DFT results

According to PBEsol, a sheet of VWSe4 (+1% biaxial strain in its plane) (remark: doubtful: the run may have ended in a false, metastable or unconverged electronic or spin state) has a spin polarization P close to the Fermi level of -4.14 % and a maximum spin magnetic moment on a single atom of 0.311 Bohr magnetons.
According to r²SCAN, GaAlSb2 (space group C2/m) (-2% biaxial strain in the (001) plane) has a lattice constant a of 6.447 Å, a unit cell dimension b of 4.909 Å, a cell length c of 6.604 Å, a mass density of 6.202 g/cc, a nearest-neighbor distance averaged over all atoms of 2.792 Å and a minimum first-shell distance around Sb of 2.772 Å.
According to PBE, Fe2AsBr (space group P-6m2) (remark: doubtful: it includes the strain energy of another functional's geometry) has a heat of formation of 0.15 eV per atom.
At the HSE06@PBE level, monoclinic Ge3Cl8 (space group P21/c) (ε = +1.6% along [010], all other strain components zero) shows a calculated lowest direct band-gap energy E_dir of 2.439 eV.
At the PBEsol level, tetragonal VTaO4 (space group P-4m2) shows a V/N of 9.8 A^3/atom.
At the LDA level, trigonal PbSi5C6 (space group P3m1) ((0001) biaxial strain, ε∥ = -3.6%, ε⊥ = 0) shows an E_strained − E_unstrained of 53.34 meV/atom and a half-trace of the in-plane stress tensor (compression negative) of -22.89 GPa.
At the LAK level, double perovskite Sr2AlSbO6 (+1.5% axial strain in the [110] direction) shows an average electron effective mass of 0.32 m_0.
According to AM05, alpha-quartz SiO2 (space group P3221) (+3% uniaxial strain along [1-100]) has a calculated lowest direct band-gap energy E_dir of 6.033 eV. In experiments on unstrained SiO2 (P42/mnm), the optical gap is 8.75 eV (single crystal, 290 K, optical absorption threshold).
According to vdW-DF-cx, trigonal In2Ga6Se5S3 (space group P3m1) (-2.25% (0001) biaxial strain) has a calculated bandgap of 1.21 eV.
According to rVV10, trigonal Mo3TiS5Se3 (space group P3m1) has a density of states N(E) averaged over approximately EF ± 0.4 eV of 0.485 states/eV per atom.
According to vdW-DF-cx, orthorhombic Zr3Ta3Sn4 (space group Amm2) has a density of states N(E) averaged over approximately EF ± 0.2 eV of 0.414 states/eV per atom.
According to PBEsol, K6ZnS4 (space group P63mc) (+0.75% uniaxial strain along [11-20]) (remark: doubtful) has a hole eff. mass (directional harmonic avg.) of 1.350 m_0.
At the r2SCAN+D3(BJ) level, monoclinic TiPtSe4 (space group P2/m) shows a V/N of 21.9 A^3/atom.
According to LDA, NaCl-type tin monoselenide has a Hill shear modulus of 34.67 GPa, a Hill-averaged Young's modulus of 87.55 GPa, a C11 of 159.3 GPa, a C12 of 12.58 GPa, a C44 of 19.88 GPa and a νH of 0.263. Experiment gives SnSe (α, Pnma) a shear modulus of 16 GPa, a Young's modulus of 39 GPa and a Poisson's ratio of 0.22.
According to MACE-MPA-0 (machine-learned potential), rhombohedral SrAl2TiO6 (space group R32) (at 1.5 gigapascals) has a V/N of 10.3 A^3/atom.
At the PBE level, cristobalite-type boron phosphate shows an average electron effective mass of 0.59 m_0.